* trigonal Ge2HgS2Te [P-3m1], at 4.5 GPa: PET-MAD-S 1.6 (machine-learned potential) volume 21 Å³/atom
* monoclinic Sc2Cu6Ge (scandium copper germanide) [C2/m], at 9 GPa: r2SCAN volume 13 Å³/atom
* MgCN2 [R-3m], -3% uniaxial strain along [0001]: r2SCAN+rVV10 volume 11 Å³/atom
* rhombohedral Zr3VSe8 (zirconium vanadium selenide) [R-3m]: r2SCAN+rVV10 volume 25 Å³/atom
* tetragonal YbScRh2Te2 (ytterbium scandium rhodium telluride) [P-4m2]: PBEsol volume 21 Å³/atom
* tetragonal rubidium tetrafluoroaurate(III) [P4/mmm], at 5 GPa: r2SCAN volume 18 Å³/atom; vs experiment: RbAuF4 (I4/mcm) at ambient pressure: volume 18.86 Å³/atom (diffraction)
* Ag2Au6BiSb [C2]: r2SCAN volume 20 Å³/atom
* tetragonal Sr2Sc2O5 (strontium scandium oxide) [P4/mmm], under uniaxial strain of -1% in the [100] direction: HSE06 volume 14 Å³/atom
* SrInAs [P-6m2]: revTPSS volume 28 Å³/atom
* trigonal VTaNbN3 (vanadium tantalum niobium nitride) [P3m1]: PET-OMat-S (machine-learned potential) volume 10 Å³/atom
* MoCo3SiGe3 [P1], at 2.5 GPa: r2SCAN volume 13 Å³/atom
* orthorhombic Sc3BiS2 (scandium bismuth sulfide) [Immm]: PBEsol volume 20 Å³/atom
* TaW3Se8 [Pmm2], +1.6% biaxial strain in the (010) plane: rev-vdW-DF2 volume 21 Å³/atom
* trirutile-type lithium hexafluorotitanate, at 6 GPa: PBEsol volume 10 Å³/atom; vs experiment: Li2TiF6 (P42/mnm) at ambient pressure: volume 10.64 Å³/atom (diffraction)
* rhombohedral ordered Sn0.1875Ge0.75Si0.0625 [R3m], +0.8% biaxial strain parallel to (0001): PBEsol volume 25 Å³/atom
* In8Ge3 [C2/m]: r2SCAN volume 24 Å³/atom
* tetragonal PtCuAl3 intermetallic [I4mm]: PBEsol volume 14 Å³/atom
* SnPtS4 [P-3m1]: rev-vdW-DF2 volume 21 Å³/atom
* cubic Pt2Cu intermetallic [Fd-3m]: SCAN+rVV10 volume 15 Å³/atom
* monoclinic ordered TiGe0.4Si0.6 [P2/m], at 4.5 GPa: PET-OMat-S (machine-learned potential) volume 15 Å³/atom
* ScCdIn2 [P4/mmm]: PBEsol volume 21 Å³/atom
* tetragonal YbH4P2 [I41/amd]: r2SCAN volume 16 Å³/atom
* hexagonal U2NiCdSn2 intermetallic [P-6m2]: PBEsol volume 21 Å³/atom
* trigonal Mo2CrVC2N2 [P-3m1]: r2SCAN volume 9 Å³/atom